GGA-PBEsol gives a sheet of SbVTe4 (+3% uniaxial strain in its plane, at right angles to a shortest lattice vector) a total magnetic moment per atom of 0.2 Bohr magnetons per atom. GGA-PBEsol predicts that As₅Ga₂In₄P (space group C2, No. 5) (+1.5% (001) biaxial strain) has a maximum distance from As to its first-shell neighbors of 2.635 Å and an out-of-plane strain ε_⊥ for the (001) orientation of -1.620 %. GGA-PBE gives C₈SiSn (space group P1, No. 1) a D(E) averaged from about 0.4 eV below to about 0.4 eV above E_F of 0.075 states/eV per atom. GGA-PBE predicts that a two-dimensional crystal of HfSSe (at the lattice parameters of MoSSe) has a computed E_g of 0.0 eV. r²SCAN gives TiNiGe2Si2 (space group C2) (at 5 GPa) a D(E) averaged from about 0.2 eV below to about 0.2 eV above E_F of 0.531 states/eV per atom. DFT-LDA predicts that Se₁₀Ti₄Zr (space group P3̄m1, No. 164) has a D(E) averaged from about 0.4 eV below to about 0.4 eV above E_F of 0.328 states/eV per atom. GGA-PBEsol predicts that MgSiPAs (space group R3m) (+3% biaxial strain in the (0001) plane, other dimensions held) has a mean distance to the closest neighbouring atom of 2.383 Å, a distance from phosphorus to the closest atom in its first coordination shell of 2.473 Å and a maximum distance from P to its first-shell neighbors of 2.629 Å. LAK gives Ta2Si3C5 (space group P3m1) a computed E_g of 0.0 eV. GGA-PBE predicts that WP (space group P-6m2) has a D(E) averaged from about 0.2 eV below to about 0.2 eV above E_F of 0.398 states/eV per atom and a ⟨v_F⟩ of 6.596 10⁵ m/s. DFT-LDA gives rock-salt niobium mononitride a D(E) averaged from about 0.2 eV below to about 0.2 eV above E_F of 0.495 states/eV per atom and a ⟨v_F⟩ of 8.235 10⁵ m/s. r²SCAN gives GeHfRh (space group P6̄2m, No. 189) (+1.5% (0001) biaxial strain) a unit-cell edge length a of 6.670 Å, a c of 3.839 Å, a ρ of 11.92 g/cc, a mean distance to the closest neighbouring atom of 2.618 Å, a distance from germanium to the closest atom in its first coordination shell of 2.541 Å and a maximum distance from Ge to its first-shell neighbors of 2.820 Å. In the lab, unstrained GeHfRh (P-62m) shows a = 6.591, c = 3.882 Å (X-ray powder diffraction). r²SCAN gives a two-dimensional crystal of Cl₆LuY (isotropic in-plane strain of +0.75%) an electron affinity (EA) of 3.0 eV. r²SCAN gives Al₂InSb₃ (space group P3m1, No. 156) a mean atomic volume of 31 A^3/atom. PET-MAD-S 1.6 (machine-learned potential) predicts that Hg₂STe (space group P3m1, No. 156) has a compression modulus of 43 GPa. r²SCAN predicts that rutile germania has an average electron effective mass of 0.26 m₀. rev-vdW-DF2 gives F₂Ge₂O (space group C2/m, No. 12) a mean atomic volume of 16 A^3/atom. PBE0@PBE gives Cd₂MgO₄Zn (space group P3m1, No. 156) a computed E_g of 2.1 eV. GGA-PBE predicts that Co₃Fe₂Ni (space group Cm, No. 8) (+0.75% (100) biaxial strain) has a mean atomic volume of 11 A^3/atom. WC predicts that ZrHf7Si8 (space group Pmmm) has a D(E) averaged from about 0.4 eV below to about 0.4 eV above E_F of 0.521 states/eV per atom. SevenNet-l3i5 (machine-learned potential) predicts that AlGaIn₂O₄ (space group P3̄m1, No. 164) has a mean atomic volume of 13 A^3/atom. PBE0@PBE gives Ge2SeTe (space group Cm) (-1% biaxial strain in the (010) plane) a computed E_g of 1.2 eV. DFT-LDA gives La4Al3FeO12 (space group Im-3m) (-1.2% biaxial strain in the (001) plane) a total magnetic moment per atom of 0.2 Bohr magnetons per atom. r²SCAN predicts that Bi₂GaIn (space group P4̄m2, No. 115) (remark: doubtful) has a D(E) averaged from about 0.2 eV below to about 0.2 eV above E_F of 0.063 states/eV per atom. PBE+D3(BJ) gives Al₄As₂PSb (space group Amm2, No. 38) (at the lattice parameters of Ga₄PAs₂Sb) a computed minimum vertical band gap of 0.685 eV.